orthorhombic Sc5C3As (Cmcm, orthorhombic) | DFT (r2SCAN) | volume 15.5 Å³/atom
GdSc3O6 (Pbca) | DFT (r2SCAN) | volume 12.3 Å³/atom
LiBe4P3 (Cmcm) | DFT (r2SCAN) | volume 13.3 Å³/atom
tetragonal NbCrPt5 (I4/mmm, tetragonal) | DFT (r2SCAN) | volume 15.2 Å³/atom
cubic SrLaGaTcO6 (P-43m, cubic) | hybrid DFT (HSE06) | volume 12.0 Å³/atom
rhombohedral Bi4PoTe4Se (R3m, rhombohedral) | rev-vdW-DF2 | volume 34.2 Å³/atom
orthorhombic Cs2CeO3 (Cmc21, orthorhombic) | r²SCAN+rVV10 | volume 23.4 Å³/atom
monoclinic InSnSiSb (Pc, monoclinic) | r²SCAN+rVV10 | volume 31.2 Å³/atom
orthorhombic Ga7Ge2 (Amm2, orthorhombic) | DFT (r2SCAN) | volume 21.5 Å³/atom
triclinic NiCoIr2O6 (P-1, triclinic) | r²SCAN+U | volume 11.2 Å³/atom
hexagonal YNb3O6 (P-62m, hexagonal) | DFT (r2SCAN) | volume 12.8 Å³/atom
monoclinic Gd2Si2O7 (P21/c, monoclinic) | DFT (r2SCAN) | volume 11.9 Å³/atom; vs measured: Gd2Si2O7 (P-1): volume 12.29 Å³/atom (diffraction)